| compound | symmetry | experimental value | theory | volume per atom [Å3/atom] |
|---|---|---|---|---|
| Pt3In | R-3m, rhombohedral | Pt3In (Pm-3m): volume = 15.86 Å³/atom (diffraction) | HSEsol+SOC | 16 |